Simulation summary

In the lab, unstrained RhTeCl (C2/m) shows a band gap of 0.7 eV (295 K, transmission EELS excitation onset). According to r²SCAN+D3(BJ), RhTeCl (C2/m) (+3.6% shear strain between [001] and [010]) has a calculated direct band gap of 0.968 eV.
At the HSE06 hybrid DFT level, VNbCu<sub>6</sub>Te<sub>8</sub> (P-4m2) shows a calculated direct band gap of 1.474 eV.
At the DSH level, AlIrF<sub>6</sub> (R-3) shows a calculated direct band gap of 7.527 eV.
According to GFN1-xTB (tight binding), Mo<sub>3</sub>TiS<sub>4</sub>Se<sub>4</sub> (P3m1) (remark: doubtful: it relaxed to a cell whose proportions differ from the given one's by over 8%) has a calculated direct band gap of 0.688 eV.
According to M06-2X, AlSiSb (P3m1) ((11-20) in-plane biaxial strain of -3%) has a calculated direct band gap of 2.283 eV.
At the DSH level, CO<sub>2</sub> phase I (+3% strain applied along the [110] axis) shows a calculated direct band gap of 12.31 eV.
At the GW (G0W0@r²SCAN) level, CdK<sub>4</sub>Cl<sub>6</sub> (R-3c) shows a calculated direct band gap of 6.970 eV.
As measured, HfO2 (monoclinic, P21/c) has a smallest direct gap of 5.61 eV (powder, 300 K, diffuse reflectance). At the HSE06@PBE level, anatase HfO<sub>2</sub> (I4<sub>1</sub>/amd) shows a calculated direct band gap of 6.572 eV.
At the HSE06 hybrid DFT level, MgPbSnS3 (P3m1) shows a calculated direct band gap of 0.977 eV.
Experiment gives In2O3 (Ia-3) a band gap of 2.93 eV (single crystal, photoelectron spectroscopy). According to DFT (PBEsol), In<sub>2</sub>O<sub>3</sub> (C2/m) has a calculated direct band gap of 0.896 eV.
At the HSE06+D3 level, Zr<sub>3</sub>HfSe<sub>12</sub> (Cm) (-1.5% strain applied along the [010] axis) shows a calculated direct band gap of 1.214 eV, a strain energy E<sub>s</sub> of 2.165 meV/atom and a uniaxial tensile stress (negative in compression) of -1.927 GPa.
At the rVV10 level, CH7Ga3O (P-1) (-3.6% biaxial strain in the (010) plane) shows a calculated direct band gap of 2.653 eV.
According to DD-r²SCANH, COS (R3m) (-1% biaxial strain in the (10-10) plane) has a calculated direct band gap of 8.728 eV.
At the HSE06 hybrid DFT level, NiCoVSi<sub>3</sub> (R3m) (uniaxial strain ∥ [1-100]: +2.25%, transverse dimensions constant) shows a calculated direct band gap of 1.253 eV and a 50th-percentile optical transition energy of 2.966 eV.
When HgCl2 (Pnma) is measured, the band gap is 4.4 eV. At the GW (G0W0@PBEsol) level, HgCl<sub>2</sub> (Pnma) shows a calculated direct band gap of 5.106 eV.
According to DD-PBE0, Ag<sub>3</sub>ScAs<sub>2</sub>O<sub>8</sub> (C2/m) ((100) in-plane biaxial strain of +1.6%) has a calculated direct band gap of 3.326 eV.
When unstrained SiC (3C, F-43m) is measured, the smallest direct gap is 6.0 eV (298 K). At the HSE06 hybrid DFT level, 33R-SiC ((10-10) in-plane biaxial strain of -2.4%) shows a calculated direct band gap of 4.084 eV.
At the GW (G0W0@PBEsol) level, C<sub>14</sub>H<sub>6</sub>Br<sub>2</sub>O<sub>2</sub> (P-1) (pressurized to 4 GPa) shows a calculated direct band gap of 2.417 eV.
At the HSE06+D3 level, GeI<sub>3</sub> (R-3) shows a calculated direct band gap of 3.005 eV.
At the r2SCAN meta-GGA level, Sc<sub>2</sub>GeO<sub>4</sub> (Fd-3m) (pressurized to 8 GPa) shows a calculated direct band gap of 2.638 eV.
At the HSE06+D3(BJ) level, Hg<sub>3</sub>GeO<sub>4</sub> (P1) ((100)-plane biaxial strain: +1.5%, cell clamped out of plane) shows a calculated direct band gap of 3.152 eV.
Experimentally, Xe (fcc, Fm-3m) at ambient pressure has a band gap of 9.3 eV. According to r²SCAN+rVV10, Xe (Fm-3m) (pressurized to 4 GPa) has a calculated direct band gap of 7.240 eV.
According to HLE16, C<sub>20</sub>H<sub>16</sub> (P-1) has a calculated direct band gap of 3.211 eV.
At the r²SCAN0 level, BaYLiTe3 (P21/m) shows a calculated direct band gap of 2.470 eV.